Simulation summary

BaIrNiAs2 in I-4m2 by DFT (PBEsol) (remark: without LO-TO splitting) => highest optical phonon frequency at Γ 244 cm^-1
tetragonal TiSrO₃, tantalum substituting for strontium (TaSr), 1 in every 8 substituted by r2SCAN+rVV10 => substitutional energy 6.3 eV
RuBaP in P4/nmm by DFT (r2SCAN) => average volume per atom 27 Å3/atom
In2ZrTe3 in C2/m by PET-OMat-S (machine-learned potential) => G_H 16.77 GPa, VRH-averaged elastic modulus E 42.04 GPa, Poisson's ratio (Voigt–Reuss–Hill average) 0.253, longitudinal sound speed in the polycrystalline material 2.901 km s⁻¹, polycrystalline transverse sound velocity 1.668 km s⁻¹, elastic Debye temperature θ_D 173.2 K
Ru₂MoSi in P4/mmm, (110)-oriented surface, 6.0 Å thick layer by hybrid DFT (HSE06) => calculated band gap 0.0 eV
FeMn₃Hf₂, thin film exposing the (101̄0) face, approximately 12 Å thick, indexed in the ordered unit cell, with Ti on the outermost Mn sites by DFT (PBEsol) => vacuum work function 3.7 eV
epsilon-CoSi, beryllium substituting for silicon (BeSi), doped with 12.5% beryllium by DFT (PBEsol) (remark: doubtful: the moment doesn't fit the electron count, so bands are partly filled on this k-mesh) => net spin magnetisation per cell 1.733 μ_B, largest atomic spin magnetic moment 0.257 μ_B
Au₂BaP₄ in Fddd by r2SCAN-L (remark: doubtful: it includes the strain energy of another functional's geometry) => E_f -0.5 eV atom⁻¹
Al₂InScN₄ in C2/m, (010)-oriented surface, 4.6 Å thick layer by HISS (remark: doubtful: it includes the strain energy of another functional's geometry) => surface energy per unit area 3.1 J/m^2
PdV₅ in C2/m, (100)-oriented surface, 4.4 Å thick layer by MEAM (force field) => surface energy per unit area 2.7 J/m^2
Ag₂GeTe₃ in Cc, (010)-oriented surface, 13.3 Å thick layer by mBEEF => calculated minimum vertical band gap 0.445 eV
AgRa2ReS6 in Fm-3m by DFT (PBEsol) => density of states N(E) averaged over approximately E_F ± 0.4 eV 0.745 states/eV per atom
Cs2AgCl7 in I4/mmm, (010) surface, 3.8 Å film by DFT (r2SCAN) => CBM depth below vacuum 6.0 eV
NbW2SnS8 in P3m1, Cr substituting for W (site 2 of 2), 1 in 6 by r2SCAN+rVV10 (remark: doubtful: the cells may be in different spin or electronic states, so their differences needn't come from the stated change) => density of states N(E) averaged over approximately E_F ± 0.4 eV 0.163 states/eV per atom, net spin magnetisation per cell 2.489 μ_B
LiH2AsOF6 in Imma, neutral F vacancy (site 1 of 2), 44-atom cell by hybrid DFT (HSE06) => calculated HOMO-LUMO gap 2.642 eV, net spin magnetisation per cell 1 μ_B
CdK₂GeSe₄, thin film exposing the (100) face, approximately 8 Å thick, indexed in the ordered unit cell, with Te on the outermost Se sites by DFT (PBEsol) => CBM depth below vacuum 3.7 eV
AgScSrSeTe₂ in Cmcm by vdW-DF3-opt2 => calculated band gap 0.5 eV
Zr6VGa2, (10-10) film, about 13 Å thick (on the ordered crystal's own axes), with Sn for the outermost Ga by optPBE-vdW => vacuum work function 4.0 eV
Ga₄Al₂N₂P₃As in P1 by PET-OMat-S+D3(BJ) (machine-learned potential) => G_H 54.60 GPa, VRH-averaged elastic modulus E 138.1 GPa, highest Γ-point phonon frequency of the simulation cell 549.1 cm^-1, mixing energy relative to Ga₆N₂P₃As and Al₆N₂P₃As in the Cm structure 23.88 meV per atom, Poisson's ratio (Voigt–Reuss–Hill average) 0.264, H_V (empirical estimate) 8.244 GPa
HfTi5Nb2N8 in I4/mmm, neutral N vacancy (next to 1 Hf, 2 Nb and 3 Ti), 32-atom cell by DFT (r2SCAN) => mean outward relaxation of the nearest neighbours around the defect -0.010 Å, displacement d_max of the most displaced host atom 0.069 Å
AlGa₇Te₃Se₅ in P3m1 by r2SCAN+D3(BJ)-ATM => E_f -0.6 eV atom⁻¹
TiMo3S6Se2 in Pmm2, neutral Mo-on-Ti antisite, 48-atom cell by DFT (LDA) => density of states N(E) averaged over approximately E_F ± 0.4 eV 0.289 states/eV per atom
Al₁₂Ru in Im3̄ by PET-OMat-S (machine-learned potential) => bulk modulus B_0 90 GPa
MgPd7Sb2As2 in C2/m, neutral Pd vacancy (12-fold site), 48-atom cell, from the pure elements by hybrid DFT (HSE06) (remark: doubtful: it includes the strain energy of another functional's geometry) => ΔE_f 1.8 eV
InPdPtSc in F4̄3m by WC => density of states N(E) averaged over approximately E_F ± 0.4 eV 0.494 states/eV per atom
Mg6Pd2Cu in P-3m1 by EAM (force field) => average volume per atom 19 Å3/atom
Ba₂HgAsBi in Cmc2₁, (110)-oriented surface, 9.2 Å thick layer by mTASK => calculated minimum vertical band gap 1.236 eV
Sc₂SbS in R3̄m, (101̄0)-oriented surface, 9.9 Å thick layer by DFT (PBEsol) => vacuum work function 3.9 eV
HfGeO₄ in P4̄2₁m by MACE-MPA-0 (machine-learned potential) => average volume per atom 11 Å3/atom [lab value: HfGeO4 (I41/a): volume 10.34 Å³/atom (diffraction)]
AgZn4 in C2/m, (001) surface, 16.5 Å film by DFT (PBEsol) => vacuum work function 4.2 eV
Nb in Cccm, (001)-oriented surface, 7.2 Å thick layer by DFT (r2SCAN) => surface energy per unit area 2.1 J/m^2 [lab value: Nb (Im-3m): mean surface energy 2.1 J/m² (high temperature, printed temperature unit doubtful)]
Zn₂CdSTe₂ in I4̄m2, (100)-oriented surface, 8.4 Å thick layer by hybrid DFT (HSE06) => surface energy per unit area 0.2 J/m^2